Computed values

Calculations on a (001) slab of anhydrite II (calcium sulfate) (7.0 Å slab) with DFT (PBEsol) yield an electron affinity of 1.67 eV. With BLYP, we obtain for PtPdNi2Ge4 [Pm, No. 6] a formation energy of -0.22 eV per atom. With HSE06 hybrid DFT, we obtain for a (11-20) slab of Si3Ge2Sn [P3m1, No. 156] (hydrogen-terminated film, 4.0 Å thick) an ionization potential of 5.45 eV. With DFT (PBE), we obtain for a neutral Te interstitial in ZnTe [F-43m] (32-atom cell, Te-rich) a formation energy of 2.53 eV. With DFT (PBE), we obtain for a sheet of LuTe3 a work function of 4.70 eV. With DFT (PBEsol), we obtain for L10 AuAg (remark: doubtful: it includes the strain energy of another functional's geometry) a formation energy of -0.03 eV per atom. As measured, Ag0.5Au0.5 (alloy, Fm-3m) has a formation enthalpy of -0.95 kcal/mol (solid solution). Calculations on HgSb2O6 [P-31m] with WC yield a calculated band gap of 0.49 eV. With DFT (PBEsol), we obtain for Ba2TiNbO6 [P4/mmm, No. 123] a density of states within about 0.4 eV of the Fermi level of 0.206 states/eV per atom. With DFT (PBE), we obtain for a (100) slab of LiAl3 [I4/mmm, No. 139] (12.1 Å slab) a density of states within about 0.2 eV of the Fermi level of 0.358 states/eV per atom. With DFT (PBE), we obtain for Cd8SeSTe6 [Cm] a hole mass (harmonic mean over directions) of 0.167 m_e and an energy of mixing from Cd4SeTe3 and Cd4STe3 in the Pm structure of 0.298 meV/atom. With PBE+D3(BJ), we obtain for a (100) slab of CaZn2Ge2 [P4/nmm, No. 129] (6.3 Å slab) a work function of 4.13 eV. Calculations on a neutral Ge monovacancy (V_Ge) (site 4 of 6) in ordered Si0.5Ge0.5 [Cm, No. 8] (36-atom simulation cell, Ge-rich chemical potentials) with MACE-MPA-0 (machine-learned potential) yield a formation energy of 2.28 eV. With DFT (PBE), we obtain for a (0001) slab of alpha-quartz silica [P3221, No. 154] (5.5 Å slab) an ionization potential of 8.26 eV. Experimentally, SiO2 (amorphous) has an ionisation energy of 9.4 eV. Calculations on Ta substituting for W in NbWS3Se [P3m1] (1 in 4) with PBE+D3(BJ) yield a lattice constant a of 3.278 Å, a lattice constant c of 12.11 Å, a mean distance from the doped site to its 6 nearest neighbours of 2.510 Å and a change in volume per atom of 1.216 %. Calculations on A15 Zr3Sn with DFT (PBEsol) yield a lattice constant a of 5.567 Å. Experimentally, it has a = 5.63 Å (diffraction). With DFT (PBEsol), we obtain for Cu at the Pt position (Cu_Pt) in Hf2IrPtSi2 [Pmc21, No. 26] (on 1 of 4 sublattice sites) a lattice constant a of 3.855 Å, a lattice constant b of 7.432 Å, a lattice constant c of 6.489 Å, a mean distance from the doped site to its 4 nearest neighbours of 2.448 Å and a change in volume per atom of -0.640 %. With MACE-MPA-0+D3(BJ) (machine-learned potential), we obtain for Li3Ga2AlO6 [C2/m, No. 12] a shear modulus (Hill average) of 100.2 GPa and a Young's modulus (Hill average) of 247.7 GPa. With r2SCAN meta-GGA, we obtain for the (110) surface of chalcopyrite CuGaSe2 [I-42d] (8.0 Å film) a calculated smallest direct gap of 1.244 eV. Experiment gives bulk CuGaSe2 (chalcopyrite, I-42d) a band gap of 1.68 eV. Calculations on Sb at the Ta position (Sb_Ta) in a sheet of tantalum disulfide (on 1 of 12 sublattice sites) with DFT (PBEsol) yield a density of states within about 0.4 eV of the Fermi level of 0.408 states/eV per atom. Calculations on PbSnSe2 [Pmm2, No. 25] with PET-OMAD-S (machine-learned potential) yield a volume of 27.5 Å³ per atom. With PET-OMat-S+D3(BJ) (machine-learned potential), we obtain for Sc2InN3 [P-3m1] a volume of 11.7 Å³ per atom. With r²SCAN+D3(BJ), we obtain for a sheet of W2S3Se [Pm] (2 layers) a mean distance to the nearest neighbour of 2.424 Å, a height between the outermost atoms of 9.817 Å and a mean spacing of the layers of 6.337 Å. With DFT (PBE), we obtain for Cd at the Li position (Cd_Li) in lithium iron arsenide [P4/nmm, No. 129] (on 1 of 8 sublattice sites) (remark: doubtful) a lattice constant a of 3.805 Å, a lattice constant c of 6.187 Å, a mean distance from the doped site to its 9 nearest neighbours of 2.849 Å and a change in volume per atom of 2.431 %. With r2SCAN meta-GGA, we obtain for a neutral P monovacancy (V_P) in Cs3P2Cl9 [P-3m1, No. 164] (relative to the pure elements, supercell of 28 atoms) a formation energy of 2.92 eV.